orthorhombic NaPtPS2O2 [Ima2]
functional: WC
remark: doubtful: the cell and its end members may not have kept one structure
energy of mixing from NaPtPS4 and NaPtPO4 in the I4/mcm structure: 40.96 meV/atom

tetragonal AlP [P4_2/mnm]
functional: HSEsol
theoretical smallest direct gap: 2.502 eV
experiment: AlP (zincblende, F-43m): smallest direct gap = 3.62 eV (300 K, excitonic gap, photoluminescence)

GaAl2BP4 [R3m]
functional: WC
theoretical band gap: 1.00 eV

orthorhombic Ru2CuAg [Pmmm]
functional: PET-OMAD-S (machine-learned potential)
energy of formation: 0.55 eV/atom

L12 TaIr3 [Pm-3m]
functional: r2SCAN
density: 21.24 g/cm³
mean distance to the nearest neighbour: 2.756 Å
lattice constant a: 3.898 Å
mean distance from the Ir site to its 12 nearest neighbours: 2.756 Å
experiment: density = 20.6 g/cm³ (approximate), a = 3.889 Å (diffraction)

orthorhombic Sc2HfN3 [Immm]
functional: HSE06
theoretical band gap: 0.00 eV

trigonal LiZrSe2 [P-3m1], -1.5% strain applied along the [0001] axis
functional: HSEsol
density of states within about 0.2 eV of the Fermi level: 0.341 states/eV per atom
mean Fermi velocity: 6.127 10⁵ m/s
energy relative to the unstrained cell: 1.199 meV/atom
uniaxial stress, positive in tension: -1.394 GPa

rhombohedral InRhTe2 [R-3m]
functional: PBEsol
elastic constant C13: 32.60 GPa
elastic constant C33: 62.39 GPa
elastic constant C44: 0.93 GPa
Drude plasma energy (mean over directions): 3.922 eV
Drude plasma energy (in the basal plane): 4.671 eV
Drude plasma energy (along c): 1.588 eV

MgZn3S4 [R3m], on the lattice of MgZn3Se4
functional: r2SCAN
remark: without LO-TO splitting
top optical phonon: 327 cm-1

WSe3 [Pbcm]
functional: WC
theoretical band gap: 0.00 eV

monoclinic Re3S3Se2Te [Cm]
functional: r2SCAN+rVV10
density of states within about 0.4 eV of the Fermi level: 0.344 states/eV per atom

tetragonal MgGeP2 [P-4m2], -1.5% strain applied along the [100] axis
functional: r2SCAN
volume: 21.7 Å³/atom

orthorhombic Ni3S [Cmcm], +3% (001) biaxial strain
functional: r2SCAN
volume: 11.6 Å³/atom

orthorhombic AuAlS2 [Pccm]
functional: LDA
volume: 20.8 Å³/atom

Ba4SrO5 [I4/m]
functional: r2SCAN
remark: doubtful: two programs disagree under PBEsol
static permittivity: 51.3

triclinic Li2CaMgBr4Cl2 [P1]
functional: PBEsol
lowest optical phonon at the zone centre (negative if imaginary): 54.15 cm⁻¹
mean electronic relative permittivity: 3.337
long-wavelength refractive index (mean over directions): 1.827

tetragonal CrPb2 [I4/mmm]
functional: r2SCAN
remark: not the ground state
theoretical band gap: 0.00 eV

tetragonal Pd4Ni [I4/mmm], -1% strain applied along the [110] axis
functional: MEAM (force field)
lowest optical phonon at the zone centre (negative if imaginary): 79.85 cm⁻¹

tetragonal Li2RaGeSe4 [I-42m], +0.8% (001) biaxial strain
functional: HSE06
lowest optical phonon at the zone centre (negative if imaginary): 55.94 cm⁻¹

monoclinic ordered Hf0.75Zr0.25O2 [P2/m]
functional: PBEsol
bulk modulus: 224 GPa

monoclinic V4Ni [C2/m], (001)-plane biaxial strain: +3%, cell clamped out of plane
functional: PET-OMat-S (machine-learned potential)
remark: without LO-TO splitting
top optical phonon: 254 cm-1

B3PAsSb [Cm]
functional: DD-RSH-CAM
theoretical band gap: 1.28 eV

monoclinic Sn6Se2Te3S [C2]
functional: r2SCAN
lattice constant a: 7.545 Å
lattice constant b: 13.56 Å
lattice constant c: 7.543 Å
β of the conventional cell: 110.3 °
mean distance from Te to its 6 nearest neighbours: 3.181 Å
mean distance from S to its 6 nearest neighbours: 3.069 Å

monoclinic LuGa3SiGe3O14 [C2/m]
functional: WC
remark: doubtful: it includes the strain energy of another functional's geometry
energy of mixing from Lu4SiGe3O14 and Ga4SiGe3O14 in the R-3m structure: 0.972 meV/atom

tetragonal TaCo3Zn2 [P4/mmm]
functional: PBEsol
density of states within about 0.2 eV of the Fermi level: 0.587 states/eV per atom
spin polarisation near the Fermi level: 0.21 %
shear modulus (Hill average): 78.75 GPa
Young's modulus (Hill average): 209.0 GPa
elastic constant C11: 268.4 GPa
elastic constant C12: 203.8 GPa

Mo2WSe6 [Cm]
functional: HSE06+D3
theoretical smallest direct gap: 1.716 eV

monoclinic Ca2PdPtH8 [C2/m]
functional: TPSS
volume: 10.6 Å³/atom

tetragonal BaRuAs [P4/nmm], -2% (001) biaxial strain
functional: WC
remark: doubtful: it relaxed to a cell whose proportions differ from the given one's by over 8%
theoretical band gap: 0.00 eV

cubic Pd7Fe [Fm-3m]
functional: PBEsol
elastic constant C44: 100.9 GPa
largest spin moment on one atom: 3.397 μB
Poisson's ratio (Hill average): 0.341
longitudinal speed of sound in a polycrystal: 5.062 km/s
transverse speed of sound in a polycrystal: 2.488 km/s
elastic Debye temperature: 342.6 K

trigonal Ti2SSeTe2 [P3m1]
functional: rVV10
density of states within about 0.2 eV of the Fermi level: 0.488 states/eV per atom
shear modulus (Hill average): 18.05 GPa
Young's modulus (Hill average): 45.98 GPa
elastic constant C11: 87.52 GPa
elastic constant C12: 25.40 GPa
elastic constant C13: 13.66 GPa

trigonal Hf2TiSiC4 [P3m1], under 4 GPa pressure
functional: GLLB-SC
theoretical band gap: 1.83 eV

rhombohedral PdNiO2 [R-3m]
functional: TM
density of states within about 0.2 eV of the Fermi level: 0.629 states/eV per atom
mean Fermi velocity: 2.968 10⁵ m/s